Calculated properties

At the r2SCAN level, Cd6S5Se (space group P31m, trigonal) (remark: without LO-TO splitting) shows a highest zone-center phonon frequency of 289 cm⁻¹.
At the PBEsol level, In2Ge (space group C2/m) (remark: without LO-TO splitting) shows a highest zone-center phonon frequency of 160 cm⁻¹.
At the r2SCAN level, HfZr2Cu (space group P4/mmm, tetragonal) (-0.8% equibiaxial strain in (001)) (remark: without LO-TO splitting) shows a highest zone-center phonon frequency of 178 cm⁻¹.
At the PBEsol level, CdHg2ZnTe4 (space group R3m) (remark: without LO-TO splitting) shows a highest zone-center phonon frequency of 179 cm⁻¹.
At the PET-MAD-S 1.6 (machine-learned potential) level, Na2SnGeI6 (space group R3, rhombohedral) (remark: without LO-TO splitting) shows a highest zone-center phonon frequency of 161 cm⁻¹.
At the rVV10 level, ZrS2 (space group R-3m) (remark: without LO-TO splitting) shows a highest zone-center phonon frequency of 332 cm⁻¹. When ZrS2 (1T trigonal, P-3m1) is measured, the highest zone-centre phonon is 334 cm⁻¹ (300 K, micro-Raman spectroscopy).
At the PET-OMAD-S (machine-learned potential) level, cubic perovskite CsCdCl3 (remark: without LO-TO splitting) shows a highest zone-center phonon frequency of 234 cm⁻¹.
At the r2SCAN+rVV10 level, Pb2TeBr2 (space group R-3m, rhombohedral) (with the lattice vectors of Pb2SeBr2) (remark: without LO-TO splitting) shows a highest zone-center phonon frequency of 148 cm⁻¹.
At the r2SCAN level, Ba2HfTiRh2Sb4 (space group C222, orthorhombic) (remark: without LO-TO splitting) shows a highest zone-center phonon frequency of 274 cm⁻¹.
According to r2SCAN, Ta3Mn3Ir3Al2Tl (space group Imm2, orthorhombic) (-0.75% equibiaxial strain in (001)) (remark: without LO-TO splitting) has a highest zone-center phonon frequency of 332 cm⁻¹.
At the PBEsol level, CsCuS (space group P6_3/mmc, hexagonal) (remark: without LO-TO splitting) shows a highest zone-center phonon frequency of 252 cm⁻¹.
According to PET-OMat-S (machine-learned potential), LaRhAs (space group I41md) (-2.25% biaxial strain in the (001) plane, other dimensions held) (remark: without LO-TO splitting) has a highest zone-center phonon frequency of 250 cm⁻¹.
At the PET-OMat-S (machine-learned potential) level, Pb2Fe2OS2F2 (space group I4/mmm) (-1% biaxial strain in the (001) plane) (remark: without LO-TO splitting) shows a highest zone-center phonon frequency of 552 cm⁻¹.
According to PET-MAD-S 1.6 (machine-learned potential), Ba2P (space group I4/mmm) (on the lattice of Ba2As) (remark: without LO-TO splitting) has a highest zone-center phonon frequency of 200 cm⁻¹.
At the optB88-vdW level, D022 NbAl3 (space group I4/mmm) (remark: without LO-TO splitting) shows a highest zone-center phonon frequency of 332 cm⁻¹.
According to vdW-DF2, BaHOBr (space group P63mc) (remark: without LO-TO splitting) has a highest zone-center phonon frequency of 3458 cm⁻¹.
According to PBEsol, Li3H2F (space group Immm) (remark: without LO-TO splitting) has a highest zone-center phonon frequency of 1002 cm⁻¹.
At the PBEsol level, BaSr3Hf4O12 (space group P4/mmm, tetragonal) (with the lattice vectors of BaSr3Ti4O12) (remark: without LO-TO splitting) shows a highest zone-center phonon frequency of 1015 cm⁻¹.
According to HSE06, Cd2GeO4 (space group C2/m) (on the lattice of Cd2SnO4) (remark: without LO-TO splitting) has a highest zone-center phonon frequency of 661 cm⁻¹.
At the GFN1-xTB (tight binding) level, 2H-Ag (+2% equibiaxial strain in (11-20)) (remark: without LO-TO splitting) shows a highest zone-center phonon frequency of 143 cm⁻¹.
According to HSE06, Pd3In (space group Pm-3m, cubic) (-0.75% equibiaxial strain in (111)) (remark: without LO-TO splitting) has a highest zone-center phonon frequency of 200 cm⁻¹.
According to HSE06, MgPt6Si (space group P4/mmm, tetragonal) (remark: without LO-TO splitting) has a highest zone-center phonon frequency of 299 cm⁻¹.
According to HSE06+D3(BJ), Al2HfN2 (space group R-3m) (on the lattice of Sc2HfN2) (remark: without LO-TO splitting) has a highest zone-center phonon frequency of 384 cm⁻¹.
At the HSE06 level, BeMg3Se4 (space group I-42m) (remark: without LO-TO splitting) shows a highest zone-center phonon frequency of 461 cm⁻¹.